Simulation summary

Mn$_2$IrCoGe$_2$ (P$\bar{6}$m2, hexagonal) (+1% biaxial strain in the (0001) plane) was studied in MACE-MPA-0 (machine-learned potential), where its cell volume per atom equals 13.8 Å3/atom.
In experiments on ScRu (Pm-3m) at ambient pressure, the volume is 16.43 Å³/atom (diffraction). B2 ScRu (at 8 GPa) was studied in SevenNet-0 (machine-learned potential), where its cell volume per atom equals 15.8 Å3/atom.
Measurements on In (I4/mmm) find a volume of 25.49 Å³/atom (diffraction). Within WC, In (Im$\bar{3}$m, cubic) is found to have a cell volume per atom of 25.9 Å3/atom.
As measured, unstrained SiC (R3m) has a volume of 10.33 Å³/atom (diffraction). 4H-SiC (P63mc) (+0.75% biaxial strain in the (0001) plane) was studied in GFN1-xTB (tight binding), where its cell volume per atom equals 11.4 Å3/atom.
Within PBE+U, Sc$_3$Mn$_2$FeO$_9$ (P$\bar{1}$, triclinic) is found to have a cell volume per atom of 11.0 Å3/atom.
Sn$_3$Ge$_4$Te$_7$ (C2/m, monoclinic) was studied in DFT (PBE), where its cell volume per atom equals 29.4 Å3/atom.
Within PET-OMat-S (machine-learned potential), KNaFeF$_4$ (I4mm, tetragonal) (at 3 GPa) is found to have a cell volume per atom of 14.7 Å3/atom.
Within rigid-ion Morse (force field), TiSnSi$_2$O$_8$ (P3, trigonal) (P3 order with 50% unlike pairs) is found to have a cell volume per atom of 20.0 Å3/atom.
Within r2SCAN meta-GGA, Li$_4$BaMgSi$_2$ (Pmm2, orthorhombic) (-3.6% biaxial strain in the (100) plane) is found to have a cell volume per atom of 19.9 Å3/atom.
In2SeS (R3m) was studied in DFT-LDA, where its cell volume per atom equals 26.7 Å3/atom.
YScInN$_3$ (Imm2, orthorhombic) was studied in r2SCAN meta-GGA, where its cell volume per atom equals 13.0 Å3/atom.
TiSn3Se8 (Cmmm) (at 1 GPa) was studied in DFT (PBE) (remark: doubtful: the cells may differ in a second way, such as a distortion that only some of them made, so their differences needn't come from the stated change), where its cell volume per atom equals 26.1 Å3/atom.
When unstrained MnFeAs (P-62m) is measured, the volume is 13.38 Å³/atom (diffraction). Within DFT (PBE), MnFeAs (P$\bar{6}$2m, hexagonal) (+1.5% biaxial strain in the (10-10) plane) is found to have a cell volume per atom of 13.3 Å3/atom.
RuCuAl$_4$ (P4/mmm, tetragonal) was studied in DFT (PBEsol), where its cell volume per atom equals 16.4 Å3/atom.
ordered W$_{0.5}$Mo$_{0.5}$ (C2/m, monoclinic) was studied in DFT (PBEsol), where its cell volume per atom equals 15.5 Å3/atom.
NbCrAlC (P$\bar{6}$m2, hexagonal) (+2.4% biaxial strain in the (11-20) plane) was studied in r2SCAN meta-GGA, where its cell volume per atom equals 13.3 Å3/atom.
When HfPtSi (Pnma) is measured, the volume is 15.91 Å³/atom (diffraction). Within PET-OMat-S+D3(BJ) (machine-learned potential), HfPtSi (F$\bar{4}$3m, cubic) is found to have a cell volume per atom of 18.4 Å3/atom.
Within vdW-DF-cx, Na2ZnO2 (P21/c) is found to have a cell volume per atom of 13.4 Å3/atom.
Experiment gives LiNbO3 (R3c) a volume of 10.55 Å³/atom (diffraction). trigonal LiNbO$_3$ was studied in BLYP, where its cell volume per atom equals 11.3 Å3/atom.
NaLaTi$_2$O$_6$ (I$\bar{4}$2m, tetragonal) was studied in rev-vdW-DF2, where its cell volume per atom equals 11.6 Å3/atom.
RuCo3Ni2 (Pmmm) was studied in MACE-MPA-0 (machine-learned potential), where its cell volume per atom equals 11.6 Å3/atom.
Within PET-OMat-S (machine-learned potential), TiMoN$_2$ (P$\bar{3}$m1, trigonal) (+0.5% biaxial strain in the (0001) plane) is found to have a cell volume per atom of 10.0 Å3/atom.
Within DFT (PBE), BaSrO4 (I422) is found to have a cell volume per atom of 15.5 Å3/atom.
ordered Zr$_{0.5}$Hf$_{0.5}$Se$_2$ (P4/mmm, tetragonal) was studied in SevenNet-0 (machine-learned potential), where its cell volume per atom equals 23.6 Å3/atom.